Computed values

* beta-Ga2O3, under biaxial strain of +4.5% in the (001) plane: DFT-PBEsol computed VBM–CBM gap 1.51 eV; vs experiment: unstrained Ga2O3 (β, C2/m): band gap = 4.8 eV (298 K)
* YSbGa4Al2N8 (I-4m2, tetragonal): PET-OMat-S (machine-learned potential) V/N 13.1 Å³ per atom
* Ti2S3Te (P3m1, trigonal), keeping the Mo2S3Te lattice: PBE+D3(BJ) average distance from each atom to its closest neighbor 2.461 Å, average distance from the Ti site to its 6 nearest neighbors 2.506 Å
* HfTaN (Pmn21), Pmn21 order with 42% unlike pairs: optB88-vdW computed VBM–CBM gap 0.00 eV
* SnSi3 (tin silicide) (C2/m, monoclinic): HSE06@PBE computed lowest direct band-gap energy E_dir 1.090 eV
* MgCr2O4 (magnesium chromium oxide) (Cmc2_1, orthorhombic): vdW-DF-C09 (remark: doubtful) directionally averaged hole effective mass (harmonic mean) 6.293 m_e
* SnWO5 (I4mm): DFT-r2SCAN ΔE_f -1.86 eV atom⁻¹
* GaAl3O6 (gallium aluminum oxide) (R3, rhombohedral), under biaxial strain of +2.4% in the (0001) plane: PBE+D3 directionally averaged hole effective mass (harmonic mean) 0.971 m_e
* antifluorite Mg2Sn (Fm-3m): DFT-PBE density ρ 3.520 g/cc, average distance from each atom to its closest neighbor 2.949 Å, unit-cell parameter a 6.809 Å, average distance from the Sn site to its 8 nearest neighbors 2.949 Å; vs experiment: density = 3.57 g/cm³ (antifluorite), a = 6.765 Å (antifluorite, 298 K)
* MnFeCoSn intermetallic (F-43m, cubic), under uniaxial strain of -2.25% in the [110] direction, other dimensions fixed: DFT-PBEsol density of electronic states g(E) within roughly 0.2 eV on either side of the Fermi level 0.768 states/eV per atom, average v_F 1.603 10⁵ m/s, spin polarization near E_F 73.63 %, largest single-site spin moment (m_max) 2.775 Bohr magnetons, total energy per atom referenced to zero strain 7.151 meV per atom, σ (uniaxial, tension positive) -8.154 GPa
* GeSi2N4 (Pm, monoclinic): GFN1-xTB (tight binding) (remark: doubtful) CBM effective mass 1.32 m_e
* YP (Fm-3m): DFT-PBEsol density of electronic states g(E) within roughly 0.2 eV on either side of the Fermi level 0.115 states/eV per atom, arithmetic mean of the Voigt and Reuss shear moduli 61.72 GPa, Hill-averaged Young's modulus 151.2 GPa, second-order elastic constant C11 220.6 GPa, second-order elastic constant C12 27.10 GPa, second-order elastic constant C44 45.32 GPa
* Al12Sb3PAs8 (Cm), +0.5% biaxial strain in the (001) plane: PET-OMAD-S (machine-learned potential) V/N 24.2 Å³ per atom
* WMoS2Se2 (Pm, monoclinic), under biaxial strain of -3% in the (001) plane: GFN1-xTB (tight binding) (remark: doubtful: it relaxed to a cell whose proportions differ from the given one's by over 8%) min. optical phonon freq. at Γ (imag. as negative) 111.9 1/cm
* WS2 (P63/mmc), +1.2% biaxial strain in the (0001) plane: DFT (LDA) V/N 17.3 Å³ per atom; vs experiment: unstrained WS2 (P63/mmc): volume = 17.68 Å³/atom (diffraction)
* BaPbF4 (R-3m): DFT-PBE V/N 19.2 Å³ per atom